Simulation summary

Within HSE06, InGa$_{2}$AlO$_{6}$ (Cm, #8) is found to have a theoretical band gap of 4.00 eV.
Within PW91, K2Al3Ga3 (R3m) is found to have a theoretical band gap of 0.00 eV.
CrGa$_{4}$ (C2/m, #12) (biaxial ε$_{∥}$ = -2%, (001) plane) was studied in PBE, where its theoretical band gap equals 0.00 eV.
TaReS$_{2}$Te$_{2}$ (P3m1, #156) was studied in rev-vdW-DF2, where its theoretical band gap equals 0.00 eV.
Within PBE0, Ge$_{2}$Bi$_{2}$Te$_{5}$ (R3m, #160) (biaxial ε$_{∥}$ = +2.25%, (0001) plane) (remark: doubtful: the step to a band edge, which was taken from another method's bands, may not hold here) is found to have a theoretical band gap of 0.69 eV.
Within HSE06, ScTlS2 (P63/mmc) (+1.2% biaxial strain in the (10-10) plane) is found to have a theoretical band gap of 1.44 eV. In the lab, unstrained ScTlS2 (P63/mmc) shows a band gap of 1.51 eV (optical).
SnWO$_{5}$ (I4mm, #107) was studied in PBE, where its theoretical band gap equals 2.24 eV.
Mo$_{2}$GeSn (P3m1, #156) was studied in revPBE, where its theoretical band gap equals 0.00 eV.
In$_{2}$AlP$_{3}$ (P3m1, #156) (uniaxially strained by -1.6% along [0001]) was studied in GW (G0W0@PBE), where its theoretical band gap equals 1.74 eV.
Within r2SCAN, CsBiSeTe (Pmm2, #25) is found to have a theoretical band gap of 0.23 eV.
WMo3S8 (P-6m2) (+1% biaxial strain in the (0001) plane, other dimensions held) was studied in PBE0@PBE, where its theoretical band gap equals 1.91 eV.
ZnGa$_{6}$SiN$_{8}$ (Pm, #6) (under 3 GPa) was studied in PBEsol, where its theoretical band gap equals 1.73 eV.